DFT results

When Mn13(As3O6)4(OH)14 [P-1, no. 2] is calculated with r²SCAN+U+rVV10 (remark: the magnetic order is undecided), the site magnetic moment (max.) is 4.28 Bohr magnetons, the μ0M is 0.06 T and the energy of the lowest non-ferromagnetic order relative to the ferromagnetic state is -4 meV per magnetic atom.

When SrCuO2 [Cmcm] is calculated with DFT (r2SCAN), the site magnetic moment (max.) is 0.50 Bohr magnetons, the μ0M is 0.00 T and the energy of the lowest non-ferromagnetic order relative to the ferromagnetic state is -87 meV per magnetic atom.

We ran DFT (r2SCAN) on intermetallic Hf2Ru5Ga2 [Cmcm, no. 63] (remark: the magnetic order is undecided) and found that its site magnetic moment (max.) is 0.36 Bohr magnetons, its μ0M is 0.05 T, its magnitude of the spin polarisation P at the Fermi energy is 46 % and its energy of the lowest non-ferromagnetic order relative to the ferromagnetic state is 0.0 meV per magnetic atom.

We ran DFT (r2SCAN) on Mn2SbTe [I-42d, no. 122] and found that its site magnetic moment (max.) is 4.31 Bohr magnetons, its μ0M is 0.85 T, its magnitude of the spin polarisation P at the Fermi energy is 100 % and its energy of the lowest non-ferromagnetic order relative to the ferromagnetic state is 26 meV per magnetic atom.

We ran DFT (r2SCAN) on Tl4Ru4O13 [R-3m] and found that its site magnetic moment (max.) is 1.13 Bohr magnetons, its μ0M is 0.00 T and its magnitude of the spin polarisation P at the Fermi energy is 0.00 %.

When copper hafnium tantalum oxide (Cu3HfTa3O12) [R3c, no. 161] is calculated with DFT (r2SCAN), the site magnetic moment (max.) is 0.49 Bohr magnetons, the μ0M is 0.11 T, the magnitude of the spin polarisation P at the Fermi energy is 100 % and the energy of the lowest non-ferromagnetic order relative to the ferromagnetic state is 13 meV per magnetic atom.

Measurements on AgNiO2 (2H hexagonal, charge-ordered sqrt3 x sqrt3 cell, P6322) find an ordered moment of 1.522 μB (for Ni, 4 K, neutron powder diffraction). When AgNiO2 [P21/m] is calculated with DFT (r2SCAN), the site magnetic moment (max.) is 0.80 Bohr magnetons, the μ0M is 0.00 T, the magnitude of the spin polarisation P at the Fermi energy is 0.00 % and the energy of the lowest non-ferromagnetic order relative to the ferromagnetic state is -15 meV per magnetic atom.

We ran DFT (r2SCAN) on BaRu6O12 [P4/n] and found that its site magnetic moment (max.) is 0.76 Bohr magnetons, its μ0M is 0.00 T and its magnitude of the spin polarisation P at the Fermi energy is 0.00 %.

When ruthenium oxide (RuO3) [R-3c, no. 167] is calculated with DFT (r2SCAN) (remark: the magnetic order is undecided), the site magnetic moment (max.) is 0.58 Bohr magnetons, the μ0M is 0.00 T, the magnitude of the spin polarisation P at the Fermi energy is 0.00 % and the energy of the lowest non-ferromagnetic order relative to the ferromagnetic state is -1 meV per magnetic atom.

When W4(N2)(N3H)(N3)22 [P1, no. 1] is calculated with HSE06+D3 (remark: the magnetic order is undecided), the site magnetic moment (max.) is 0.39 Bohr magnetons, the μ0M is 0.02 T and the energy of the lowest non-ferromagnetic order relative to the ferromagnetic state is 0.0 meV per magnetic atom.

When ordered Hf2.5Ti0.5Te2 [Cmmm, no. 65] is calculated with r²SCAN+D4, the site magnetic moment (max.) is 0.98 Bohr magnetons, the μ0M is 0.00 T, the magnitude of the spin polarisation P at the Fermi energy is 0.00 % and the energy of the lowest non-ferromagnetic order relative to the ferromagnetic state is -6 meV per magnetic atom.

When scandium hafnium cobalt boride (ScHfCo6B4) [Pmmm, no. 47] is calculated with DFT (r2SCAN) (remark: the magnetic order is undecided), the site magnetic moment (max.) is 0.48 Bohr magnetons, the μ0M is 0.02 T, the magnitude of the spin polarisation P at the Fermi energy is 4 % and the energy of the lowest non-ferromagnetic order relative to the ferromagnetic state is 2 meV per magnetic atom.